Formula & Space group & System & Functional & Remark & Result & lab value \\
\hline
MnCuGe & P6$_{3}$mc & - & r2SCAN & - & magnetization M 1.31 μ_B/atom & - \\
trigonal chromium(III) sulfide & - & - & r2SCAN & the magnetic order is undecided & maximum local magnetic moment 2.70 μ_B; magnetization 0.20 T; E(lowest non-FM order) − E(FM) -20 meV per magnetic atom & Cr2S3 (β, R-3): ordered moment = 1.72 μB (for Cr, 4.2 K, Cr I site) \\
molybdenum disulfide & Imm2 & - & PBE & - & magnetization M 0.00 μ_B/atom & - \\
HgCH4 & P21/m & - & HSE06 & - & calculated min. direct gap 3.95 eV & - \\
rutile-type cobalt(II) fluoride & - & transition: Néel & r2SCAN+U fit to orders & - & Curie-Weiss temperature from energy mapping -55 K; magnon band width W$_{mag}$ (fit to spin configurations) 8 meV; magnon velocity v$_{m}$ by energy-mapping analysis 2.6 km s⁻¹ & Curie-Weiss temperature = -50 K (tetragonal) \\
Th2Se3S & P21/m & - & r2SCAN+rVV10 & - & compression modulus 96 GPa & - \\
P-gold(I) bromide & - & - & rev-vdW-DF2 & - & enthalpy of formation -0.07 eV per atom & formation enthalpy = -14 kJ/mol (powder, 298.15 K, evaluated thermochemical table) \\
trigonal potassium hexafluorogermanate & - & - & r2SCAN0 & - & enthalpy of formation -3.07 eV per atom & formation enthalpy = -2603 kJ/mol (at 298 K, by solution calorimetry) \\
AgLuTe$_{2}$ & R$\bar{3}$m & - & HSE06 & - & calculated electronic band gap 1.49 eV & - \\
Tc2CoBe3 & P63/mmc & - & r2SCAN & - & mean atomic volume 10.0 Å^3/atom & - \\
LuBiO3 & R3c & - & r2SCAN+rVV10 & - & magnetization M 0.00 μ_B/atom & - \\
Tl$_{2}$ZnSiSe$_{4}$ & I$\bar{4}$2m & - & HSEsol & - & calculated min. direct gap 0.90 eV; mass per unit volume 6.77 g cm⁻³; energy above the convex hull of competing phases 12 meV per atom & - \\
B2 NiGa & Pm-3m & species: Ga & r2SCAN+rVV10 & - & energy to release solid gallium 0.54 eV per Ga atom; weight loss as gallium in the first decomposition step 16.7 % & - \\
CeGa$_{2}$ & Imma & - & PBE & - & mean atomic volume 21.7 Å^3/atom & - \\
lutetium oxysulfide & P$\bar{3}$m1 & - & r2SCAN & - & mean atomic volume 15.5 Å^3/atom & - \\
YMoN3 & Pna21 & - & r2SCAN & - & magnetization M 0.00 μ_B/atom & - \\
SnP$_{2}$Se$_{2}$S$_{4}$ & P1 & - & rev-vdW-DF2 & - & enthalpy of formation -0.24 eV per atom & - \\
AgPbF$_{4}$ & I4/mcm & - & r2SCAN & - & mean atomic volume 15.8 Å^3/atom & - \\
calcium chloride & R$\bar{3}$m & - & r2SCAN+rVV10 & - & enthalpy of formation -2.78 eV per atom & CaCl2 (hydrophilite, Pnnm): formation enthalpy = -795.8 kJ/mol (298.15 K) \\
copper(II) chloride & C2/c & - & a study of an altermagnet's splitting in HSE06 (with r2SCAN+D4's k-mesh correction) & - & HSE06 mean altermagnetic band splitting 0.093 eV & - \\
bismuth vanadate & R3 & - & PBE & - & mean atomic volume 41.0 Å^3/atom & BiVO4 (Pbcn): volume = 13.44 Å³/atom (diffraction) \\
CaZrGeO$_{5}$ & P$\bar{1}$ & - & PBE & - & enthalpy of formation -2.72 eV per atom & - \\
GdSb$_{2}$O$_{4}$I & P4/mmm & - & r2SCAN & - & mass per unit volume 6.96 g cm⁻³; energy above the convex hull of competing phases 26 meV per atom; energy of cohesion 4.73 eV per atom & - \\
Rb2NaPrAs2 & P-4m2 & - & r2SCAN & 4f moments left out & magnetization M 0.00 μ_B/atom & - \\
Rb3AsTe3 & P-1 & - & r2SCAN+rVV10 & the crystal is unstable & negative of the reaction energy for O$_{2}$ uptake 5.14 eV per molecule & - \\
YO(OH) & P-421m & - & PBE & - & enthalpy of formation -2.64 eV per atom & - \\
La2InSn2 & Immm & - & r2SCAN & - & mean atomic volume 30.4 Å^3/atom & - \\
CaPtF4 & I4/mcm & - & r2SCAN & - & mean atomic volume 13.7 Å^3/atom & - \\
Ta$_{2}$Os$_{2}$Ga & R$\bar{3}$m & - & r2SCAN & - & mass per unit volume 17.28 g cm⁻³; energy of cohesion 7.24 eV per atom; N(E$_{F}$) 0.68 per eV per atom & - \\
Ba2DyNbO6 & Fm-3m & - & r2SCANh & - & mass per unit volume 6.91 g cm⁻³; energy above the convex hull of competing phases -68 meV per atom & density = 6.89 g/cm³ \\
Li$_{5}$Ca$_{2}$Zr$_{3}$N$_{7}$ & R3m & - & PBEsol & - & enthalpy of formation -1.22 eV per atom & - \\
bismuth orthoborate & Pna2$_{1}$ & - & HSE06 & - & calculated electronic band gap 4.09 eV & - \\